Calculated properties

According to r2SCAN+U+rVV10, 2H-BaMnO₃ (space group P6₃/mmc) has a computed Eg^dir of 2.75 eV.
At the HSE06 level, KBaYF6 (space group F-43m) shows a computed Eg^dir of 8.17 eV.
According to r2SCANh, rhombohedral Mg₅Al₂O₈ (space group R3m) has a ΔHf of -3.09 eV atom⁻¹.
According to r²SCAN, orthorhombic CdPt(CN)₄ (space group Immm) has a volume per atom of 18.2 A^3/atom.
At the r2SCAN+rVV10 level, Cs4KInTe4 (space group I-4) shows a ΔHf of -1.10 eV atom⁻¹.
At the PBE level, tetragonal BaAuF (space group P4/nmm) shows a ΔHf of -2.21 eV atom⁻¹.
At the diffusion Monte Carlo on cohesion (with LDA's fixed nodes, against r2SCAN+rVV10) level, ScOCl (space group Pmmn) shows a change in cohesive energy on going from DFT to diffusion QMC of -0.27 eV atom⁻¹.
According to HSEsol, trigonal CsAu₃Se₂ (space group P3̄m1) has a computed Eg^dir of 2.79 eV, a ρ_calc of 7.95 g/cm^3 and an energy relative to the most stable decomposition products of -38 meV atom⁻¹.
At the r2SCAN+rVV10 level, hexagonal AgBiTe₂ (space group P6₃mc) shows a bulk modulus B0 of 55 GPa.
According to PBE, ScRh4Si2 (space group P42/mnm) has a ΔHf of -0.82 eV atom⁻¹.
According to r2SCAN+U, B-Ta₂O₅ (space group C2/c) has a net magnetization of 0.00 μB per atom.
At the r2SCANh level, trigonal CaZn₂N₂ (space group P3̄m1) shows a ΔHf of -0.55 eV atom⁻¹.
According to r2SCAN+U, BeMnAl2O6 (space group P-1) has a ΔHf of -2.83 eV atom⁻¹.
At the PBE level, orthorhombic GeTa₄Te₄ (space group Ibam) shows a volume per atom of 30.4 A^3/atom.
In experiments on Na2Se (Fm-3m), the volume is 26.31 Å³/atom (diffraction). At the r2SCAN+rVV10 level, tetragonal Na₂Se (space group I4₁/acd) shows a volume per atom of 24.4 A^3/atom.
According to LAK, hexagonal KMgP (space group P6₃/mmc) has a ΔHf of -0.67 eV atom⁻¹.
According to r2SCAN+rVV10, hexagonal VBr₃ (space group P6₃/mcm) has a volume per atom of 27.9 A^3/atom.
According to r²SCAN, tetragonal CeNi₂B₂ (space group I4/mmm) has a ΔHf of -0.40 eV atom⁻¹.
In experiments on SrO (Fm-3m), the smallest direct gap is 5.79 eV (NaCl type, single crystal, 2 K, direct gap at X point) and the density is 4.9 g/cm³. At the PBE0 level, rock-salt SrO shows a computed Eg^dir of 5.63 eV and a ρ_calc of 5.03 g/cm^3.
According to HSE06, triclinic Na₄CaO₃ (space group P1̄) has a computed Eg^dir of 3.69 eV.
According to r²SCAN, La2Au6Sb3 (space group C2/m) (no spin) has a ρ_calc of 11.20 g/cm^3, a cohesive energy of 3.88 eV atom⁻¹ and an electronic density of states at the Fermi level N(EF) of 0.27 per eV per atom.
At the r2SCAN+rVV10 level, triclinic RuBrCl₇ (space group P1̄) shows a net magnetization of 0.00 μB per atom.
According to r²SCAN, trigonal CaBePH (space group P3m1) has a volume per atom of 13.5 A^3/atom.
At the PBEsol level, cubic Ti₆AlGeH₂ (space group Fm3̄m) shows a net magnetization of 0.00 μB per atom.
At the r2SCAN+D3 level, tetragonal Rb₂SbCl₆ (space group P4/mmm) shows a computed band gap of 0.00 eV.
At the r²SCAN level, Zr5Tl3 (space group I4/mcm) (no spin) shows a bulk modulus B0 of 105 GPa.
According to r2SCAN+U, monoclinic Rb₂Co₂O₅ (space group C2/m) has a computed band gap of 1.77 eV.
According to GW (G₀W₀@r2SCAN), hexagonal Ba₇BrClF₁₂ (space group P6̄) has a computed band gap of 8.99 eV.
According to r2SCAN+U+rVV10, orthorhombic RbCrCl₃ (space group Cmcm) has a highest magnetic moment on any atom of 3.42 Bohr magnetons, a net magnetization of 0.00 T and an energy of the lowest non-ferromagnetic order relative to the ferromagnetic state of -61 meV per magnetic atom.
According to r2SCAN+U, TlFe2O4 (space group Fd-3m) has a volume per atom of 12.7 A^3/atom.
According to r²SCAN, NiAs2O6 (space group P-31m) has a computed Eg^dir of 2.81 eV.
According to r2SCAN+rVV10, hexagonal La₃U₂Sb₄ (space group P6₃/mcm) has a ρ_calc of 8.47 g/cm^3, an energy relative to the most stable decomposition products of 183 meV atom⁻¹, a cohesive energy of 4.96 eV atom⁻¹ and an electronic density of states at the Fermi level N(EF) of 0.64 per eV per atom.